Calculations on orthopyroxene-type manganese metagermanate with PBE+D3 (remark: D3 may have made this false) yield a volume per atom of 12 Å³/atom. Measurements on it find a volume of 12.07 Å³/atom (diffraction).
Calculations on Cs2AgVS4 in Fddd with HSE06 yield a volume per atom of 32 Å³/atom. When it is measured, the volume is 30.87 Å³/atom (diffraction).
Calculations on fergusonite samarium niobate with HSEsol yield a volume per atom of 13 Å³/atom.
With BEEF-vdW, we obtain for silver tungstate (Ag$_2$WO$_4$) in Pnn2 a volume per atom of 15 Å³/atom.
With optB88-vdW, we obtain for Ca$_{10}$Ge$_{16}$B$_6$O$_{51}$ in Pba2 a volume per atom of 12 Å³/atom.
With MACE-MPA-0 (a learned potential that was trained on PBE), at its own relaxed structure and not DFT's, we obtain for dolerophanite (copper oxysulfate) a volume per atom of 12 Å³/atom. In the lab, it shows a volume of 11.94 Å³/atom (diffraction).
With B3LYP, we obtain for silver orthoperiodate (Ag$_5$IO$_6$) in R$\bar{3}$c a volume per atom of 15 Å³/atom. As measured, it has a volume of 13.63 Å³/atom (diffraction).
With HSEsol, we obtain for tetragonal pentamolybdenum trisilicide in I4/mcm a volume per atom of 14 Å³/atom. Experiment gives it a volume of 14.17 Å³/atom (diffraction).
With vdW-DF-cx, we obtain for dicalcium cuprate (Ca$_2$CuO$_3$) in Immm a volume per atom of 12 Å³/atom. In experiments on Ca2CuO3 (Immm), the volume is 12.56 Å³/atom (diffraction).
Calculations on strontiofluorite (strontium fluoride) with r2SCAN, at 300 K with vibrations yield a volume per atom of 16 Å³/atom. When it is measured, the volume is 16.26 Å³/atom (diffraction).
Calculations on YIG garnet with rev-vdW-DF2 yield a volume per atom of 12 Å³/atom. When it is measured, the volume is 11.85 Å³/atom (diffraction).
Calculations on CsErZnSe3 in Cmcm with AM05 yield a volume per atom of 30 Å³/atom. Experimentally, it has a volume of 29.45 Å³/atom (153 K, diffraction).